Computed values

## AgCd2O12Sr2V3 in I4_1/acd, no. 142
HSE06 results
calculated least direct gap: 4.01 eV

## Cs3BiTe3 in Pnma, no spin
r2SCAN+rVV10 results
calculated least direct gap: 1.57 eV

## Bi2CaMg2O12Si3 in I4_1/acd, no. 142
HSE06 results
calculated least direct gap: 4.42 eV
density: 5.66 g/cm³
energy above competing phases: 37 meV/atom

## Pd2HfS6 in P-3m1
HSE06 results
calculated least direct gap: 1.48 eV

## ordered Ga0.75Al0.25N in Cm, no. 8
HSE06 results
calculated least direct gap: 3.75 eV
calculated band gap with spin-orbit coupling: 3.74 eV
density: 5.45 g/cm³
energy above competing phases: 5 meV/atom
lab value: Ga0.75Al0.25N (alloy, P63mc): band gap = 3.95 eV (film, 106 nm, 300 K, spectroscopic ellipsometry)

## boron nitride in P4_2/mcm, no. 132
HSEsol results
calculated least direct gap: 3.77 eV
density: 1.92 g/cm³
energy above competing phases: 910 meV/atom
lab value: BN (amorphous): density = 2.28 g/cm³ (296 K); BN (hexagonal (h-BN), P63/mmc): smallest direct gap = 6.4 eV (film, 300 K, photocurrent spectroscopy)

## calcium titanium nitride (CaTiN2) in I-42d, no. 122
HSE06 results
calculated least direct gap: 3.86 eV
density: 3.37 g/cm³
energy above competing phases: 81 meV/atom

## aluminum nitride in P6cc, no. 184
HSEsol results
calculated least direct gap: 4.59 eV
density: 2.68 g/cm³
energy above competing phases: 215 meV/atom
lab value: AlN (F-43m): smallest direct gap = 5.93 eV (film, spectroscopic ellipsometry); AlN (wurtzite, P63mc): density = 3.26 g/cm³ (300 K)

## AlBrSe in P3m1, no. 156
r2SCAN+rVV10 results
calculated least direct gap: 3.19 eV
calculated band gap with spin-orbit coupling: 3.02 eV

## Ba3O2Te in Pmmn, no. 59
r2SCAN+rVV10 results
calculated least direct gap: 1.61 eV

## palladium platinum selenide (PdPtSe2) in Pmmm, no. 47
HSE06 results
calculated least direct gap: 0.80 eV

## potassium aluminum telluride (KAlTe2) in I4/mcm, no. 140
r2SCAN+rVV10 results
calculated least direct gap: 2.18 eV

## Ga2O7Si2 in C2/c, no. 15
HSE06 results
calculated least direct gap: 5.98 eV
calculated band gap with spin-orbit coupling: 5.98 eV

## CuISb in R-3m, no. 166
HSE06 results
calculated least direct gap: 1.90 eV

## Ba2O16Te7 in P1, no. 1
HSE06 results
calculated least direct gap: 4.16 eV
calculated band gap with spin-orbit coupling: 4.01 eV

## samarium mercury tungsten oxide (SmHgW2O8) in P-1, no. 2
HSE06 results
remark: 4f levels left out
calculated least direct gap: 3.99 eV
calculated band gap with spin-orbit coupling: 3.91 eV

## potassium magnesium phosphide (K4MgP14) in P-1, no. 2
HSE06 results
calculated least direct gap: 2.84 eV

## chalcopyrite InAlAs2 in I-42d
r2SCANh results
calculated least direct gap: 1.80 eV
calculated band gap with spin-orbit coupling: 1.70 eV
density: 4.79 g/cm³
energy above competing phases: 2 meV/atom

## rucklidgeite (Bi2PbTe4) in R-3m, no. 166
HSE06 results
calculated least direct gap: 0.93 eV

## Cs3AgZnGaSb3 in P-62c
HSE06+D3 results
calculated least direct gap: 1.05 eV
density: 5.31 g/cm³
energy above competing phases: 13 meV/atom

## Ag2S3Si in Imm2, no. 44
HSE06 results
calculated least direct gap: 1.73 eV
calculated band gap with spin-orbit coupling: 1.62 eV

## Ca2HfSnO6 in R3
HSE06 results
calculated least direct gap: 5.41 eV

## lutetium borate in P-62c, no. 190
PBE0 results
calculated least direct gap: 6.53 eV
density: 6.27 g/cm³
energy above competing phases: 71 meV/atom
lab value: LuBO3 (phase not stated): density = 6.9 g/cm³

## AlGaGe2Si4Te2 in P3m1, no. 156
HSE06 results
calculated least direct gap: 1.62 eV